First-principles data

ScNiZn4 (P-6m2, hexagonal) by MACE-MPA-0 (machine-learned potential) (remark: without LO-TO splitting) -> top zone-centre optical mode 294 1/cm
Sc3HfZr2Ni6 (C2/m, monoclinic), +1% biaxial strain in the (001) plane by PET-MAD-S 1.6 (machine-learned potential) (remark: without LO-TO splitting) -> top zone-centre optical mode 228 1/cm
PtNiSe4 (P2/m), on the lattice of PtNiS4 by HSE06+D3(BJ) (remark: without LO-TO splitting) -> top zone-centre optical mode 341 1/cm
VP4 (C2/c, monoclinic), -0.8% biaxial strain in the (100) plane by DFT-PBEsol (remark: without LO-TO splitting) -> top zone-centre optical mode 507 1/cm
Al3NbO7 (Cmcm, orthorhombic) by B3LYP (remark: without LO-TO splitting) -> top zone-centre optical mode 1114 1/cm
TiPtCu2 (Cmcm, orthorhombic) by DFT-PBEsol (remark: without LO-TO splitting) -> top zone-centre optical mode 263 1/cm
Cd4Al (Immm, orthorhombic) by PET-OMAD-S (machine-learned potential) (remark: without LO-TO splitting) -> top zone-centre optical mode 177 1/cm
Pd3MgCu2 (P-3m1, trigonal) by MACE-MPA-0 (machine-learned potential) (remark: without LO-TO splitting) -> top zone-centre optical mode 294 1/cm
ZrGeO4 (I41/a, tetragonal), at 5 GPa by DFT-PBEsol (remark: without LO-TO splitting) -> top zone-centre optical mode 784 1/cm; vs observed: ZrGeO4 (I41/a) at ambient pressure: highest zone-centre phonon = 802 cm⁻¹ (powder, Raman spectroscopy)
Rb2AuI (R-3m, rhombohedral) by DFT-r2SCAN (remark: without LO-TO splitting) -> top zone-centre optical mode 86 1/cm
KBeAs (P-6m2), on the lattice of KBeP by DFT-r2SCAN (remark: without LO-TO splitting) -> top zone-centre optical mode 630 1/cm
Ti2Cu3Ga (P4/mmm, tetragonal) by DFT-PBEsol (remark: without LO-TO splitting) -> top zone-centre optical mode 245 1/cm
HgMn3Se3Te (P3m1, trigonal) by PET-OMat-S (machine-learned potential) (remark: not the ground state; without LO-TO splitting) -> top zone-centre optical mode 203 1/cm
alpha-WCl6, at 4 GPa by rev-vdW-DF2 (remark: without LO-TO splitting) -> top zone-centre optical mode 417 1/cm; vs observed: WCl6 (R-3) at ambient pressure: highest zone-centre phonon = 409 cm⁻¹ (powder, 295 K, FT-Raman)
WSe4 (P4/mcc, tetragonal) by DFT-PBEsol (remark: without LO-TO splitting) -> top zone-centre optical mode 224 1/cm
KTlTeSe4 (Cm), +2.4% biaxial strain in the (001) plane, other dimensions held by DFT-PBEsol (remark: without LO-TO splitting) -> top zone-centre optical mode 234 1/cm
MgTaNi2 (P4/mmm) by DFT-PBEsol (remark: without LO-TO splitting) -> top zone-centre optical mode 274 1/cm
Cs2PbCl4Br2 (I4/mmm), on the lattice of Cs2GeCl4Br2 by DFT (LDA) (remark: without LO-TO splitting) -> top zone-centre optical mode 253 1/cm
ordered Sr0.5Ca0.5Rh2Sn2 (Cmmm, orthorhombic), -1.5% uniaxial strain along [001] by DFT-r2SCAN (remark: without LO-TO splitting) -> top zone-centre optical mode 233 1/cm
NaAgIn2S2Te2 (C2) by MACE-MPA-0+D3(BJ) (machine-learned potential) (remark: without LO-TO splitting) -> top zone-centre optical mode 307 1/cm
Ca2TeF2 (I4/mmm, tetragonal) by DFT-r2SCAN (remark: without LO-TO splitting) -> top zone-centre optical mode 328 1/cm
HfAl5 (Cmmm, orthorhombic), +2% uniaxial strain along [001], other dimensions held by DFT-PBEsol (remark: without LO-TO splitting) -> top zone-centre optical mode 308 1/cm
PbCdSn2S4 (P2/m, monoclinic) by DFT (LDA) (remark: without LO-TO splitting) -> top zone-centre optical mode 243 1/cm
Cd2ScGe (P4/mmm, tetragonal) by PET-OMat-S (machine-learned potential) (remark: without LO-TO splitting) -> top zone-centre optical mode 199 1/cm